{"compound": "rhombohedral NiTe", "space_group": "R3̄m", "method": "rVV10", "remark": "without LO-TO splitting", "highest-frequency Γ mode without LO–TO splitting [1/cm]": 228}
{"compound": "tetragonal Ni₂CuSn", "space_group": "I4̄m2", "method": "r²SCAN+rVV10", "volume per atom [Å^3/atom]": 13, "measured": "Ni2CuSn (Fm-3m): volume = 13.05 Å³/atom (diffraction)"}
{"compound": "Mo2TiS3Se3", "space_group": "R3", "system": "on the lattice of Zr2TiS3Se3", "method": "r²SCAN+rVV10", "remark": "without LO-TO splitting", "highest-frequency Γ mode without LO–TO splitting [1/cm]": 293}
{"compound": "Y2AgGa", "space_group": "Amm2", "method": "PBEsol", "computed band gap [eV]": 0.0}
{"compound": "monoclinic Ag₂Hf₂NbPO₁₀", "space_group": "C2", "method": "HSE06", "remark": "doubtful: it includes the strain energy of another functional's geometry", "ΔH_mix relative to AgHfPO₅ (C2/c) and AgHfNbO₅ (C2/c) [meV atom⁻¹]": 12.65}
{"compound": "tetragonal ordered CdS₀.₂Se₀.₈", "space_group": "I4̄m2", "method": "r2SCAN", "unit cell dimension a [Å]": 4.307, "c-axis lattice parameter [Å]": 30.32, "mass density [g cm⁻³]": 5.373, "average nearest-neighbour interatomic distance [Å]": 2.625}
{"compound": "cubic Zn₃Al", "space_group": "Pm3̄m", "method": "LDA+SOC", "computed band gap [eV]": 0.0}
{"compound": "rock salt SnSe", "space_group": "Fm3̄m", "method": "PBEsol", "remark": "without LO-TO splitting", "highest-frequency Γ mode without LO–TO splitting [1/cm]": 39}
{"compound": "zinc blende SiC", "method": "LC-ωPBE", "computed band gap [eV]": 7.1, "measured": "band gap = 2.36 eV (3C, 300 K)"}
{"compound": "orthorhombic B₅N₃PAs", "space_group": "Imm2", "method": "HSE06", "E_f [eV atom⁻¹]": -0.3}
{"compound": "tetragonal BNbO₄", "space_group": "I4̄", "system": "on the lattice of BVO4", "method": "r2SCAN", "remark": "without LO-TO splitting", "highest-frequency Γ mode without LO–TO splitting [1/cm]": 1036}
{"compound": "orthorhombic Ag₂GeS₂Te", "space_group": "Cmc2₁", "method": "r2SCAN", "directional harmonic mean hole mass ⟨1/mh*⟩⁻¹ [m0]": 0.236, "max. Γ phonon freq. (computed cell) [1/cm]": 393.2}
{"compound": "tetragonal Pd₂CuGa", "space_group": "P4/mmm", "method": "PBEsol", "wavenumber of the lowest-lying optical phonon at the Brillouin zone centre (negative if imaginary) [1/cm]": 116.3}
{"compound": "rhombohedral InAlNSb", "space_group": "R3m", "method": "TM", "computed band gap [eV]": 0.0}
{"compound": "tetragonal CsLiTe", "space_group": "P4/nmm", "method": "r2SCAN", "E_f [eV atom⁻¹]": -1.3}
{"compound": "monoclinic In₅N₂AsSb₂", "space_group": "Cm", "method": "HSE06", "volume per atom [Å^3/atom]": 24}